Simulation summary

Calculations on SrPtTeO6 [P312, No. 149] with DFT-r2SCAN yield an a of 5.237 angstrom, a c of 5.406 angstrom, a crystallographic density Dx of 6.548 g cm⁻³ and an average nearest-neighbor distance of 2.016 angstrom.

With DFT-r2SCAN, we obtain for Fe13Ga3 [Amm2, No. 38] an a of 8.190 angstrom, a lattice constant b of 5.689 angstrom, a c of 8.298 angstrom, a crystallographic density Dx of 8.032 g cm⁻³, an average nearest-neighbor distance of 2.472 angstrom and a smallest first-neighbour distance of iron of 2.461 angstrom.

With DFT-PBEsol, we obtain for hcp nickel [P63/mmc, No. 194] an a of 2.446 angstrom, a c of 4.014 angstrom, a crystallographic density Dx of 9.370 g cm⁻³, an average nearest-neighbor distance of 2.446 angstrom, a smallest first-neighbour distance of nickel of 2.446 angstrom and a longest Ni–neighbour distance in the first coordination sphere of 2.454 angstrom. When Ni (P63/mmc) is measured, a = 2.5, c = 4.09 Å (α, hcp). When Ni (Fm-3m) is measured, the density is 8.9 g/cm³ (fibre).

With DFT-r2SCAN, we obtain for CsGeTaS5 [P-1, No. 2] (at 3 GPa) an a of 6.940 angstrom, a lattice constant b of 6.893 angstrom, a c of 8.850 angstrom, a crystallographic density Dx of 4.738 g cm⁻³, an average nearest-neighbor distance of 2.400 angstrom and a smallest first-neighbour distance of sulfur of 2.181 angstrom. In the lab, CsGeTaS5 (P-1) shows a = 7.012, b = 7.202, c = 9.267 Å (cell quoted from ICSD entry 417875, on the paper's own axes). In the lab, CsGeTaS5 (triclinic, P-1) at ambient pressure shows a density of 4.363 g/cm³ (calculated from X-ray cell).

Calculations on Sc3Cu2Zn [P4/mmm] with DFT-r2SCAN yield an a of 3.268 angstrom, a c of 9.807 angstrom, a crystallographic density Dx of 5.189 g cm⁻³ and an average nearest-neighbor distance of 2.813 angstrom.

Calculations on TiCo4Ge3 [I4/mmm, No. 139] (-1.2% biaxial strain in the (001) plane) with DFT-PBEsol yield an a of 4.030 angstrom, a c of 11.71 angstrom, a crystallographic density Dx of 8.754 g cm⁻³, an average nearest-neighbor distance of 2.458 angstrom, a smallest first-neighbour distance of titanium of 2.507 angstrom and a longest Ti–neighbour distance in the first coordination sphere of 2.871 angstrom.

Calculations on Pt6GaGe [I-42m, No. 121] (-1.6% biaxial strain in the (001) plane) with DFT-r2SCAN yield an a of 5.427 angstrom, a c of 8.121 angstrom, a crystallographic density Dx of 18.23 g cm⁻³, an average nearest-neighbor distance of 2.555 angstrom, a smallest first-neighbour distance of germanium of 2.493 angstrom and a longest Ge–neighbour distance in the first coordination sphere of 3.123 angstrom.

Calculations on C11H13ClN2O [P-1, No. 2] (+1.5% uniaxial strain along [100]) with HSE06+D3 yield an a of 7.295 angstrom, a lattice constant b of 8.553 angstrom, a c of 9.728 angstrom, a crystallographic density Dx of 1.379 g cm⁻³, an average nearest-neighbor distance of 1.155 angstrom and a smallest first-neighbour distance of oxygen of 1.004 angstrom. When C11H13ClN2O (P-1) is measured, a = 7.348, b = 8.642, c = 9.832 Å (single crystal, 296 K, single-crystal X-ray diffraction, on the paper's own axes).

Calculations on HfSn2PtS8 [C2/m, No. 12] with DFT-r2SCAN yield an a of 12.51 angstrom, a lattice constant b of 7.386 angstrom, a c of 7.106 angstrom, a crystallographic density Dx of 5.288 g cm⁻³, an average nearest-neighbor distance of 2.467 angstrom and a conventional-cell β of 123.9 deg.

With DFT-r2SCAN, we obtain for BaCuBiS3 [P21/m, No. 11] an a of 8.713 angstrom, a lattice constant b of 4.056 angstrom, a c of 8.875 angstrom, a crystallographic density Dx of 5.533 g cm⁻³, an average nearest-neighbor distance of 2.648 angstrom and a conventional-cell β of 104.4 deg.

Calculations on Hf3TiS4Se4 [P-3m1, No. 164] with r2SCAN+D3(BJ) yield an a of 3.635 angstrom, a c of 24.00 angstrom, a crystallographic density Dx of 6.210 g cm⁻³ and an average nearest-neighbor distance of 2.571 angstrom.

Calculations on MgRh2Zn3Si2 [P3m1, No. 156] with DFT-r2SCAN yield an a of 4.062 angstrom, a c of 8.348 angstrom, a crystallographic density Dx of 6.716 g cm⁻³ and an average nearest-neighbor distance of 2.508 angstrom.

Calculations on Cs2MoF6 [P-3m1, No. 164] with DFT-r2SCAN yield an a of 6.270 angstrom, a c of 4.996 angstrom, a crystallographic density Dx of 4.645 g cm⁻³ and an average nearest-neighbor distance of 2.226 angstrom.

Calculations on Ti2SiMoC4 [P3m1, No. 156] (-3% biaxial strain in the (0001) plane) with DFT-r2SCAN yield an a of 3.134 angstrom, a c of 22.35 angstrom, a crystallographic density Dx of 4.680 g cm⁻³, an average nearest-neighbor distance of 1.949 angstrom, a smallest first-neighbour distance of molybdenum of 1.960 angstrom and a longest Mo–neighbour distance in the first coordination sphere of 2.087 angstrom.

With DFT-r2SCAN, we obtain for Zr2PtNiSi4 [Pm, No. 6] (+3% biaxial strain in the (100) plane) an a of 5.882 angstrom, a lattice constant b of 3.147 angstrom, a c of 7.088 angstrom, a crystallographic density Dx of 6.942 g cm⁻³, an average nearest-neighbor distance of 2.514 angstrom and a smallest first-neighbour distance of nickel of 2.379 angstrom.

Calculations on Hf2Sn [I4/mmm, No. 139] (+1.5% biaxial strain in the (001) plane) with DFT-r2SCAN yield an a of 3.718 angstrom, a c of 9.579 angstrom, a crystallographic density Dx of 11.93 g cm⁻³, an average nearest-neighbor distance of 3.063 angstrom, a smallest first-neighbour distance of tin of 3.063 angstrom and a longest Sn–neighbour distance in the first coordination sphere of 3.718 angstrom.